| crystal | space group | case | theory | remark | result | experiment |
|---|---|---|---|---|---|---|
| LiHTe | Pmc2_1 | (100)-plane biaxial strain: +0.75% | DFT-PBEsol | doubtful | CBM effective mass 0.50 mₑ | - |
| ScInS2 | R-3m | - | SCAN+rVV10 | - | harmonic mean of the directional hole effective masses 0.290 mₑ | - |
| MoAsO5 | C2/c | pressure: 4 GPa | PBEsol+DMFT | - | largest lasting magnetic moment of any d shell in the paramagnetic regime 0.749 μB; maximum short-time (τ = 0) d-shell moment 1.663 μB; quasiparticle mass enhancement 2.025 | - |
| BaCu2SiSe4 | I222 | under uniaxial strain of +0.8% in the [100] direction | DFT (LDA) | - | computed minimum direct band gap 0.742 eV | unstrained BaCu2SiSe4 (P3221): band gap = 2.62 eV (powder) |
| C4H8I4Sn | P-42_1c | - | CHGNet 0.3.0+D3(BJ) (machine-learned potential) | - | volume per atom 18.1 Å³/atom | volume = 19.25 Å³/atom (298 K, diffraction) |
| CuAl2S3I | Cm | - | DFT-r2SCAN | - | computed minimum direct band gap 1.980 eV | - |
| AgCuIn2S4 | P1 | - | MACE-MPA-0 (machine-learned potential) | - | E_f -0.44 eV per atom | - |
| hafnium sesquioxide | C2/m | under uniaxial strain of +0.75% in the [010] direction | DFT-r2SCAN | - | maximum distance from Hf to its first-shell neighbors 2.226 Å; average transverse strain -0.285 % | - |
| RuB | P-6m2 | - | DFT-r2SCAN | - | N(E) within ~0.2 eV of E_F 0.260 states/eV per atom; average Fermi velocity 7.009 10⁵ m/s | - |
| CsTcI6 | R-3m | - | PET-MAD-S 1.6 (machine-learned potential) | - | volume per atom 43.0 Å³/atom | - |
| FeNi6Ge | P4/mmm | - | DFT (LDA) | - | N(E) within ~0.2 eV of E_F 0.784 states/eV per atom; spin polarization near the Fermi level -34.07 %; maximum local spin moment 2.761 μB | - |
| Pb2Ge3Se5 | R-3m | - | PET-MAD-S 1.6 (machine-learned potential) | - | C44 46.70 GPa; isotropic Poisson ratio (VRH) 0.259; longitudinal sound speed in the polycrystalline material 3.784 km/s; transverse elastic wave velocity in the polycrystal 2.157 km/s; Debye temperature Θ_D from the average sound velocity 243.2 K | - |